First-principles data

## WZ indium(III) phosphide, +1% equibiaxial strain in (0001)
PBEsol results
theoretical E_g^dir: 0.625 eV
measured: InP (P63mc): band gap 1.42 eV (nanostructure, 300 K, photoluminescence)

## CuBiNF [P3m1]
HSEsol results
theoretical E_g^dir: 1.396 eV

## ordered Hf0.5Zr0.5S2 [P2/m], +6.75% shear deformation between [010] and [100]
r2SCAN results
theoretical E_g^dir: 1.196 eV

## C3Si2Sn [I-4m2]
PBEsol results
theoretical E_g^dir: 1.630 eV

## magnesium mercury zinc telluride MgHgZnTe3 [P3m1]
PBE0@PBE results
theoretical E_g^dir: 1.732 eV

## Ge6SSe2Te3 [C2/m], at 3 GPa
vdW-DF-cx results
theoretical E_g^dir: 0.174 eV

## ordered GaP0.5As0.5 [P3m1]
GW (G0W0@PBEsol) results
theoretical E_g^dir: 1.517 eV
measured: GaP0.5As0.5 (alloy, F-43m): smallest direct gap 2.04 eV (polycrystal, 1e+17 carriers per cm³, 300 K, electroreflectance)

## trigonal GST-147
HSE06@PBE results
remark: doubtful: the step to a band edge, which was taken from another method's bands, may not hold here
theoretical E_g^dir: 0.240 eV

## ordered Ga0.2Al0.8As [I-4], using the GaAl4P5 cell parameters
HSE06@PBE results
theoretical E_g^dir: 2.503 eV

## WSSe [P-6m2], at 1.5 GPa
GFN1-xTB (tight binding) results
theoretical E_g^dir: 1.909 eV
measured: WSSe (alloy, P63/mmc): optical gap 1.77 eV (1 layer, micro-photoluminescence peak)

## zinc silicon nitride [R3m], -2.4% biaxial (0001) strain at constant perpendicular cell length
HSE06@PBE results
theoretical E_g^dir: 2.474 eV

## monoclinic indium monoselenide [C2/m], +3.6% equibiaxial strain in (001)
r2SCAN+rVV10 results
theoretical E_g^dir: 1.273 eV
measured: unstrained InSe (rhombohedral, R3m): smallest direct gap 1.35 eV